Calculated properties

Experiment gives bulk CdCl2 (R-3m) a band gap of 6.4 eV (single crystal, near-normal-incidence reflectance). HSE06 predicts that the (001) surface of cadmium chloride (Pnnm) (7.8-Å-thick slab) has a calculated min. direct gap of 4.113 eV.
PBE gives Al₂CS (R3m) a bulk modulus B_0 of 88 GPa.
PBE gives the (001) surface of AuGa (Pnma) (9.7-Å-thick slab) (remark: doubtful) a DOS near E_F (about ±0.2 eV) of 0.478 states/eV per atom.
PBE gives a Ta substitutional on Nb (Ta_Nb) in delta-NbNi₃ (1/8 substitution) a DOS near E_F (about ±0.4 eV) of 0.655 states/eV per atom.